Simulation summary

W3VN4(100) slab (space group Imm2), 7.1 Å slab
functional: r²SCAN+SOC
surface energy: 2.28 J/m2

SnAlS2 (space group R-3m)
functional: DFT (r2SCAN)
lattice constant a: 3.474 Å
lattice constant c: 24.30 Å

Zn3Hg4STe6 (space group Cm)
functional: hybrid DFT (HSE06)
density: 6.874 g/cm³
mean distance to the nearest neighbour: 2.648 Å
lattice constant a: 14.77 Å
lattice constant b: 4.431 Å
lattice constant c: 13.32 Å
β of the conventional cell: 95.68 °

La3CuSiS7 (space group P63), Ga substituting for Si, 1 in 4
functional: DFT (r2SCAN)
substitution energy: 1.19 eV

IrGe4 (space group P3121)
functional: SCAN+rVV10
density of states within about 0.4 eV of the Fermi level: 0.218 states/eV per atom

Al8As3PSb4 (space group C2)
functional: DFT-PBEsol
remark: doubtful
mean electron mass: 0.32 m_e

AgAuMg2(110) slab (space group Fm-3m), 6.9 Å slab
functional: WC
calculated band gap: 0.00 eV

TiAu2 (space group I4/mmm), W substituting for Au, 1 in 18
functional: SevenNet-0 (machine-learned potential)
substitution energy: 1.07 eV

Cr6LaS8 (space group R-3), substitutional P impurity at the S site (3-fold site), substitution level 1/16
functional: DFT (r2SCAN)
substitution energy: 1.79 eV

Sr3SSe2 (space group P-3m1), (11-20) surface, 6.5 Å film
functional: r²SCAN+D3(BJ)-ATM
electron affinity: 2.26 eV

Co6TiSi6 (space group P-31m), substitutional Ga impurity at the Si site (site 1 of 3), substitution level 1/18
functional: DFT (r2SCAN)
remark: doubtful
net spin moment of the cell: 2.68 μB

MnCuSrTe3(001) slab (space group P21/m), 9.0 Å slab
functional: hybrid DFT (HSE06)
calculated band gap: 0.00 eV

Al3MoW2N6 (space group P3m1), neutral vacant N site (site 2 of 6), simulation box of 48 atoms
functional: DFT-PBEsol
mean outward shift of the defect site's first shell of neighbours: 0.096 Å
largest shift of a host atom: 0.497 Å

Al12GaZn3 (space group P4/mmm), neutral Ga on the Al site (site 5 of 5), simulation box of 32 atoms
functional: DFT (r2SCAN)
mean outward shift of the defect site's first shell of neighbours: 0.017 Å
largest shift of a host atom: 0.050 Å

GaAuZr(110) slab (space group F-43m), 8.8 Å slab
functional: PET-OMat-S (machine-learned potential)
surface energy: 1.68 J/m2

Ba2WO5 (space group Pnma), Sb substituting for W, 1 in 4
functional: hybrid DFT (HSE06)
calculated widest gap near the Fermi level: 2.473 eV
calculated gap between filled and empty levels: 1.107 eV
net spin moment of the cell: 1 μB
largest spin moment on one atom: 0.478 μB
experimental value: undoped Ba2WO5 (Pnma): band gap = 3.9 eV (powder, UV-vis diffuse reflectance)

CoCu2Al, (11-20) film, about 8 Å thick, with Sn for the outermost Al
functional: DFT-PBEsol
mean distance to the nearest neighbour: 2.408 Å
height between the outermost atoms: 7.721 Å
distance from a replaced site to the nearest atom of the rest of the film: 2.591 Å

ordered Ba0.5Sr1.5Zn (space group P4mm)
functional: DFT (r2SCAN)
lattice constant a: 3.997 Å
lattice constant c: 14.60 Å
density: 3.780 g/cm³
mean distance to the nearest neighbour: 3.385 Å
shortest distance between two atoms: 3.348 Å

ScCo3B2 (space group P6/mmm), Hf substituting for Sc, 1 in 6
functional: DFT (r2SCAN)
substitution energy: -0.30 eV

HfCo4As2 (space group P42/mnm), (100) surface, 7.0 Å film
functional: DFT (r2SCAN)
density of states within about 0.2 eV of the Fermi level: 0.584 states/eV per atom
spin polarisation near the Fermi level: -42.43 %
largest spin moment on one atom: 2.070 μB

ZrHf2CN2(100) slab (space group Immm), 9.7 Å slab
functional: optB88-vdW
remark: doubtful: it includes the strain energy of another functional's geometry
surface energy: 3.36 J/m2

In2TeS (space group Pmn21)
functional: rMS-RPBEl
remark: doubtful: it includes the strain energy of another functional's geometry
energy of formation: -0.30 eV/atom

AlTiLaGe2 (space group I-4m2), substitutional Mo impurity at the Ti site, substitution level 1/5
functional: SevenNet-0 (machine-learned potential)
substitution energy: 0.70 eV

ordered Cd0.8Hg0.2Se(100) slab (space group I-4m2), 4.3 Å slab
functional: hybrid DFT (HSE06)
calculated band gap: 2.44 eV

Mn3Si (space group Fm-3m), (110) surface, 7.9 Å film
functional: DFT-PBEsol
surface energy: 3.03 J/m2

InPdTiZr(110) slab (space group P4mm), 12.8 Å slab
functional: DFT (r2SCAN)
work function: 4.06 eV

InSc6YN8 (space group C2/m), substitutional C impurity at the N site (next to 4 Sc and 2 Y), substitution level 1/16
functional: DFT (r2SCAN)
net spin moment of the cell: 1 μB
largest spin moment on one atom: 0.574 μB

ordered HgSe0.2Te0.8(100) slab (space group I-4), 20.3 Å slab
functional: HSE12s
calculated smallest direct gap: 0.960 eV

W2Sc2C3 (space group C2/m)
functional: DFT (r2SCAN)
lattice constant a: 10.97 Å
lattice constant b: 3.184 Å
lattice constant c: 5.455 Å
density: 9.054 g/cm³
mean distance to the nearest neighbour: 2.122 Å
β of the conventional cell: 108.1 °

ZnCaBa(010) slab (space group C2/m), 8.8 Å slab
functional: DFT (r2SCAN)
calculated band gap: 0.00 eV

InPd3(0001) slab (space group P63/mmc), 11.3 Å slab
functional: DFT-PBEsol
work function: 4.89 eV

Ti2NbGe2 (space group P4/mbm), neutral Ge vacancy, 40-atom cell
functional: hybrid DFT (HSE06)
density of states within about 0.4 eV of the Fermi level: 0.449 states/eV per atom